Computed values

[HSE06 hybrid DFT] chalcopyrite LiInSe2 (space group I-42d): Young's modulus calculated with HSE06 = 40 GPa, modulus of rigidity from HSE06 = 15 GPa, modulus of volume elasticity = 33.5 GPa
[HSE06 hybrid DFT] rock-salt YN (space group Fm-3m): calculated bandgap = 1.08 eV [experiment: band gap = 1.5 eV]
[r²SCAN+U] TiV3O9 (space group P2_1): bulk elastic modulus = 79 GPa
[r²SCAN+DMFT at 600 K with a fixed double counting, paramagnetic] fluorite-type nickel disilicide: paramagnetic DMFT band gap = 0.0 eV, ratio of the DMFT effective mass to the band mass = 1.07, DMFT electronic specific heat coefficient per formula unit = 1.9 mJ/(mol K²), largest unscreened (instantaneous) local moment along one axis within DMFT = 0.95 μB, DMFT long-time local moment along one axis in the paramagnetic state, maximum over sites = 0.04 μB
[r²SCAN+U] Sr2V3O9 (space group Cc): shear modulus = 40 GPa, Young's modulus (Y) = 104 GPa
[r²SCAN+rVV10] NaLa(CO3)2 (space group Pmc21), (011) surface: surface energy = 0.70 J/m²
[r²SCAN for the defects, against the other code's G0W0 band edges] Zr3GeO8 (space group I-42m): p-type Fermi-level pinning energy relative to the G₀W₀ valence band maximum = 1.88 eV, E_CBM(G0W0) − EF at the n-type doping limit = 1.40 eV
[r2SCAN meta-GGA] MnSc2O4 (space group Fd-3m), along: 1 0 0: σ_ideal for tension along a cube edge = 28.4 GPa, tensile strain at maximum stress = 24 %
[r2SCAN meta-GGA] LiCo5S8 (space group F-43m): heat of formation = -0.60 eV/atom
[r2SCAN meta-GGA] Mn2Ge (space group P6_3/mmc): largest atomic magnetic moment = 3.84 μB, saturation magnetisation μ_0M_s = 0.00 T, unsigned degree of spin polarisation at EF = 0.00 %, energy of the lowest non-ferromagnetic order relative to the ferromagnetic state = -43 meV per magnetic atom
[the RPA on the volume (on r²SCAN's orbitals)] YRh5 (space group P6/mmm): equilibrium volume V0 within the random phase approximation (RPA) = 16.68 Å³ per atom [experiment: volume = 16.38 Å³/atom (diffraction)]
[r²SCAN+U+rVV10] BaCuB2O5 (space group C2): bulk elastic modulus = 65 GPa
[r2SCAN meta-GGA] Fe13Co2 (space group C2/m), (312) slab: work function φ = 4.89 eV
[r2SCAN meta-GGA] beta-Cu2V2O7 (space group C2/c): shear modulus = 30 GPa, Young's modulus (Y) = 81 GPa
[rev-vdW-DF2] Sb2Se (space group P-3m1): net magnetization = 0.00 μB/atom
[r²SCAN+rVV10] Sr2Bi2S5 (space group Pnma): heat of formation = -1.35 eV/atom